[PBE+U] BaSr3Mn4O12 in P-6m2, #187: unit-cell parameter a = 5.567 angstrom, lattice parameter c = 9.275 angstrom
[r2SCAN] GaAl2B2N5 in R3m, on the lattice of InAl2B2N5: computed minimum direct energy gap = 3.428 eV
[MACE-MPA-0+D3(BJ) (machine-learned potential)] ScInO3 in R3c, at 3 GPa: average volume per atom = 12.2 Å³/atom
[PET-OMAD-S (machine-learned potential)] CsCl-type LiAg: K0 = 48 GPa
[PBE] CdZn5O6 in Pmm2, #25, (001) in-plane biaxial strain of +0.8%: hole effective mass mh* harmonically averaged over directions = 0.237 m_0, strain energy per atom = 0.444 meV per atom, avg. in-plane stress (+ = tension) = 0.711 GPa
[WC] sulvanite-type copper tantalum sulfide: computed bandgap = 1.89 eV; vs expt.: band gap = 2.75 eV (powder, optical measurement)
[HSE06] Ca2HfVO6 in P4/mmm, #123, lattice fixed to that of Ca2TiVO6 (remark: doubtful): net magnetic moment μ = 0.10 μ_B/atom
[PBEsol] titania-II: mass per unit volume = 4.349 g/cc, mean nearest-neighbour distance = 1.871 angstrom, unit-cell parameter a = 4.541 angstrom, unit cell dimension b = 5.498 angstrom, lattice parameter c = 4.886 angstrom, mean distance d_avg of the 7 nearest atoms from the Ti site = 2.130 angstrom; vs expt.: density = 4.33 g/cm³ (columbite TiO2-II), a = 4.531, b = 5.501, c = 4.906 Å (powder, on the paper's own axes)
[PBEsol] SnGeSi2O8 in Pmmm, #47, uniaxial strain ∥ [010]: +2.4%: average volume per atom = 9.6 Å³/atom
[PBE] CdAg2Ge in Fm-3m, #225: density of states N(E) averaged over approximately EF ± 0.2 eV = 0.341 states/eV per atom, average electron speed at the Fermi level = 9.605 10⁵ m/s, elastic constant C11 = 65.85 GPa, elastic constant C12 = 74.51 GPa, elastic constant C44 = 13.04 GPa, free-carrier plasma energy averaged over all directions = 6.433 eV
[r2SCAN] wurtzite indium(III) nitride in P63mc, #186, uniaxial strain ∥ [1-100]: -0.75% (remark: without LO-TO splitting): highest optical phonon frequency at Γ = 573 1/cm; vs expt.: InN (F-43m): highest zone-centre phonon = 457 cm⁻¹ (film, Raman scattering)
[PBEsol] YSb in Fm-3m, on the lattice of YAs (remark: without LO-TO splitting): highest optical phonon frequency at Γ = 232 1/cm
[PET-OMAD-S (machine-learned potential)] Li4Cl3Br in Cmmm, #65, uniaxial strain ∥ [100]: -3%: lowest zone-centre optic mode frequency (negative when imaginary) = 94.78 1/cm
[PBEsol] orthorhombic perovskite barium zirconium sulfide, (100) in-plane biaxial strain of +2% (remark: without LO-TO splitting): highest optical phonon frequency at Γ = 358 1/cm
[HSEsol] MgSn2TeO6 in Fm-3m, #225, lattice fixed to that of MgPb2TeO6: computed minimum direct energy gap = 3.199 eV
[r2SCAN] H2TaNbO6 in R3: computed bandgap = 2.64 eV